DFT results

The (11-20) surface of InAlPSb (space group P3m1) (8.6 Å film) was studied in PBE, where its CBM depth below vacuum equals 3.91 eV. PdPtGeSi (space group Pm, monoclinic) was studied in PBE, where its density ρ equals 10.44 g/cm3, its average distance from each atom to its closest neighbor equals 2.462 angstrom, its lattice constant a equals 5.718 angstrom, its cell parameter along the b axis equals 3.639 angstrom, its c-axis length equals 6.152 angstrom and its β (conventional cell) equals 90.49 degrees. InGaS3(11-20) (space group R3c, rhombohedral) (slab thickness = 12.7 Å) was studied in PBE0@PBE, where its theoretical minimum vertical band gap equals 3.158 eV. Experimentally, bulk InGaS3 (P61) has a band gap of 2.73 eV (imaging spectroscopic ellipsometry). A sheet of In3Al2GaS6 was studied in SevenNet-l3i5 (machine-learned potential), where its formation energy equals -0.65 eV per atom.